Simulation summary

Q: What does HSE06 give for Ba3Sr3Zn2 (space group Immm)?
A: The V/N is 47 Å3/atom.

Task: estimate the SCAN result for KAgO2 (space group C2/m).
Answer: calculated minimum direct band gap 1.662 eV

Task: estimate the MVS result for AuCu4Sn (space group F-43m).
Answer: density of electronic states g(E) within roughly 0.2 eV on either side of the Fermi level 0.342 states/eV per atom

Task: estimate the SevenNet-0 (machine-learned potential) result for L21 MgNi2Sb.
Answer: lowest optical-branch frequency at the BZ center (negative for an imaginary mode) 100.5 1/cm

Q: What does EAM (force field) give for PtPd2 (space group Cmcm) (-3% uniaxial strain along [001])?
A: The V/N is 15 Å3/atom.

Task: estimate the r2SCAN result for AgAu2PSe4 (space group I222) (at 1.5 GPa).
Answer: calculated Eg 0.8 eV

Task: estimate the MS-B86bl result for MgZnO2 (space group Pmmn).
Answer: calculated minimum direct band gap 3.203 eV
When MgZnO2 (alloy, P63mc) is measured, the band gap is 4.5 eV (film).

Task: estimate the r2SCAN result for BaP3 (space group C2/m) (+1% biaxial strain in the (100) plane).
Answer: V/N 25 Å3/atom

Task: estimate the LDA result for Zr2Ge (space group I4/mcm) (remark: without LO-TO splitting).
Answer: highest phonon wavenumber at q = 0 (without LO–TO splitting) 268 1/cm

Q: What does PBEsol give for Be3Zn3Te4Se2 (space group P1) (remark: doubtful: it relaxed to a cell whose proportions differ from the given one's by over 8%)?
A: The average high-frequency dielectric constant is 7.829 and the long-wavelength refractive index n∞ averaged over polarisation directions is 2.798.

Q: What does r2SCAN+D3(BJ) give for lithium tetraselenophosphate (space group I-42m)?
A: The V/N is 22 Å3/atom.

Task: estimate the TM result for Y2RuPtZn (space group Imm2) (remark: doubtful: it includes the strain energy of another functional's geometry).
Answer: formation energy from the elements -0.6 eV/atom

Q: What does MS-B86bl give for Sc4PAsBi2 (space group P2/m) (at 1 GPa)?
A: The density of electronic states g(E) within roughly 0.2 eV on either side of the Fermi level is 0.244 states/eV per atom.

Task: estimate the PBEsol result for CoPd3 (space group Pm-3m).
Answer: density of electronic states g(E) within roughly 0.2 eV on either side of the Fermi level 1.569 states/eV per atom, spin polarization near the Fermi level -65.03 % and highest spin moment of any atom 2.079 μ_B
In the lab, CoPd3 (phase not stated) shows an ordered moment of 2 μB (for Co, neutron diffraction).

Q: What does HSE06+D3(BJ) give for NbSnS2Se2 (space group P-3m1) (-1.2% biaxial strain in the (0001) plane)?
A: The density of electronic states g(E) within roughly 0.2 eV on either side of the Fermi level is 0.278 states/eV per atom, the strain energy Es is 3.581 meV atom⁻¹ and the average in-plane normal stress (+ tensile, − compressive) is -2.324 GPa.

Q: What does r2SCAN give for InGaPSb (space group P3m1) (-3% biaxial strain in the (0001) plane)?
A: The lattice parameter a is 4.098 angstrom, the cell parameter along the c axis is 7.200 angstrom, the density is 5.349 g/cc, the average nearest-neighbor distance is 2.530 angstrom, the minimum first-shell coordination distance d_min of In is 2.542 angstrom and the longest In–X distance (X = first-shell neighbor) is 2.710 angstrom.

Q: What does LDA (VWN) give for MnFe2Pd3 (space group P4/mmm) (on the lattice of MnFe2Co3)?
A: The density of electronic states g(E) within roughly 0.2 eV on either side of the Fermi level is 1.432 states/eV per atom, the spin polarization near the Fermi level is -48.75 % and the highest spin moment of any atom is 3.132 μ_B.

Task: estimate the SevenNet-l3i5 (machine-learned potential) result for BaCa2MgSi2O8 (space group P-3).
Answer: lowest optical-branch frequency at the BZ center (negative for an imaginary mode) 73.87 1/cm

Task: estimate the PET-MAD-S 1.6 (machine-learned potential) result for La2Al2Te (space group R-3m).
Answer: V/N 29 Å3/atom

Task: estimate the r2SCAN+D3(BJ) result for NaCdI3 (space group C2/m) (remark: without LO-TO splitting).
Answer: highest phonon wavenumber at q = 0 (without LO–TO splitting) 162 1/cm

Task: estimate the PBEsol result for Zr2N2Se (space group P63/mmc) (at 12 GPa).
Answer: V/N 14 Å3/atom

Task: estimate the HSE06 result for MoP2 (space group Cmc21).
Answer: lowest optical-branch frequency at the BZ center (negative for an imaginary mode) 224.4 1/cm

Q: What does rMS-RPBEl give for HfPdAgIn (space group F-43m)?
A: The V/N is 18 Å3/atom.

Task: estimate the G0W0+BSE result for KLiSe (space group P-6m2) (on the lattice of KLiS).
Answer: n(589 nm) with excitonic effects 2.045